DFT results

Q: What does HSE06 give for AgHg3F7 (C2/m)?
A: The calculated band gap is 1.70 eV.

Q: What does HSE06 give for Cu3 Li1 Mn1 S4 (P-43m, No. 215)?
A: The calculated band gap is 0.00 eV.

Q: What does HSE06 give for Rb4HBr2Cl (P2/m)?
A: The calculated band gap is 4.68 eV.

Task: estimate the HSE06 result for Cu2ZnMnS4 (I-42m).
Answer: calculated band gap 0.00 eV

Q: What does HSE06 give for Cr2 O7 Zn2 (C2/c, No. 15)?
A: The calculated band gap is 1.59 eV.

Task: estimate the HSE06 result for C11H17CoNO7S2 (C2/c, No. 15).
Answer: calculated band gap 3.48 eV

Q: What does HSE06 give for Au2 Bi1 K4 Sb1 (Amm2, No. 38)?
A: The calculated band gap is 1.47 eV.

Q: What does r2SCAN+rVV10 give for C14H11N3O2 (P-1, No. 2)?
A: The calculated band gap is 2.11 eV.

Task: estimate the r2SCAN result for Cu3 Sc1 (R-3m, No. 166).
Answer: calculated band gap 0.00 eV

Q: What does HSE06 give for SrMnOSe (P21/m)?
A: The calculated band gap is 2.97 eV.

Task: estimate the GW (G0W0 from r2SCAN) result for B1 Ba1 F1 O3 Zn1 (P-6, No. 174).
Answer: calculated band gap 6.44 eV
Experiment gives it an optical gap of 5.56 eV (UV cut-off).

Q: What does HSE06 give for Li3Ce3TiS8 (R-3m)?
A: The calculated band gap is 2.05 eV.

Task: estimate the r2SCAN result for Ti2RuPt (P4/mmm).
Answer: calculated band gap 0.00 eV

Q: What does HSE06 give for F6 Fr1 Ir1 (C2/m, No. 12)?
A: The calculated band gap is 1.93 eV.

Task: estimate the r2SCAN result for Ca2 Ge4 Pd1 Pt1 (Amm2, No. 38).
Answer: calculated band gap 0.00 eV

Q: What does HSE06 give for KAgTcCl6 (P-31c)?
A: The calculated band gap is 2.63 eV.

Q: What does r2SCAN give for B2 K1 O6 Sr1 Y1 (P2_1/m, No. 11)?
A: The calculated band gap is 4.65 eV.

Q: What does HSE06 give for Ca9 F14 O2 (P-3, No. 147)?
A: The calculated band gap is 6.19 eV.

Task: estimate the r2SCAN result for Ga1 Ni2 Se3 (Cc, No. 9).
Answer: calculated band gap 0.00 eV

Q: What does HSE06 give for C18H18O (P2_1, No. 4)?
A: The calculated band gap is 3.49 eV.

Q: What does HSE06 give for La6IrCl11 (C2/m)?
A: The calculated band gap is 1.32 eV.

Q: What does r2SCAN+rVV10 give for Ac1 Rb3 Sc2 Te6 (C2/m, No. 12)?
A: The calculated band gap is 1.49 eV.

Q: What does HSE06 give for ordered CsCd0.5Zn1.5F6 (R-3m, No. 166)?
A: The calculated band gap is 0.00 eV.

Q: What does HSE06 give for C6H4CuN4O2 (P2_1/c, No. 14)?
A: The calculated band gap is 3.20 eV.

Task: estimate the HSE06 result for Li1 Na1 O4 Zn3 (Cm, No. 8).
Answer: calculated band gap 3.13 eV

Q: What does HSE06 give for Ho5 O12 Tc2 (C2/m, No. 12) (remark: 4f levels left out)?
A: The calculated band gap is 1.21 eV.

Q: What does HSE06 give for As6 Sc5 Y1 (C2/m, No. 12)?
A: The calculated band gap is 0.00 eV.

Task: estimate the HSE06 result for Fe1 Ir1 Li4 O6 (C2, No. 5).
Answer: calculated band gap 1.49 eV

Q: What does HSE06 give for ordered La3PTe1.5Se0.5 (C2/m, No. 12)?
A: The calculated band gap is 0.00 eV.

Q: What does r2SCAN give for CaAgO2 (Cmme)?
A: The calculated band gap is 0.00 eV.

Task: estimate the r2SCAN+rVV10 result for Tl2Cd(CO3)2 (R-3m).
Answer: calculated band gap 3.56 eV

Task: estimate the HSE06 result for Cr1 F2 Na5 O8 P2 (P-3, No. 147).
Answer: calculated band gap 5.25 eV